Relaxed structures from a DFT study of interstitial Cl in GaP (F-43m)

They can include metastable forms and reference structures, such as a clean host or a free molecule. Learned potentials proposed many of the starting structures, and made any amorphous part.

A periodic cell (ClGa27P27, charge -1), relaxed in r2SCAN with forces of up to 0.19 eV/Å left:
55
Lattice="-8.178 0 8.178 0 8.178 8.178 -8.178 8.178 0" pbc="T T T"
Cl -7.959 9.545 2.509
Ga -5.423 2.735 2.706
Ga -8.137 5.476 2.684
Ga -0.844 3.467 3.571
P -6.777 6.859 4.036
P -4.091 4.087 4.092
P -9.804 9.399 4.328
Ga -8.131 2.731 5.407
Ga -5.437 5.492 5.393
Ga -8.178 8.167 5.455
Ga -2.87 2.725 5.593
P -6.791 4.137 6.749
P -9.508 6.793 6.804
P -4.049 6.835 6.772
P -6.798 9.558 6.767
P -9.544 12.272 6.807
P -12.345 9.459 6.894
Ga -5.41 2.873 8.138
Ga -8.149 5.455 8.143
Ga -5.417 8.206 8.13
Ga -8.165 10.919 8.143
Ga -10.831 2.74 8.156
Ga -2.666 5.495 8.16
Ga -10.862 8.131 8.178
P -14.628 9.275 9.189
P -9.447 4.074 9.449
P -12.144 6.686 9.52
P -6.763 6.822 9.491
P -9.506 9.532 9.502
P -4.049 9.553 9.512
P -12.195 12.317 9.516
P -6.784 12.269 9.507
P -9.482 15.04 9.5
Ga -13.442 8.07 10.838
Ga -10.788 5.363 10.899
Ga -8.133 8.181 10.86
Ga -2.74 8.157 10.887
Ga -10.859 10.91 10.857
Ga -13.588 13.634 10.873
P -9.49 6.84 12.219
P -12.218 9.537 12.209
P -6.775 9.531 12.233
P -14.906 12.265 12.171
P -9.502 12.281 12.229
P -12.252 14.968 12.23
Ga -8.166 5.374 13.519
Ga -10.85 8.188 13.578
Ga -13.615 10.92 13.552
Ga -10.883 13.627 13.608
Ga -13.625 16.31 13.588
P -9.48 9.537 14.946
P -14.961 14.87 14.877
P -12.227 12.223 14.951
Ga -8.101 8.08 16.17
Ga -13.576 13.599 16.308
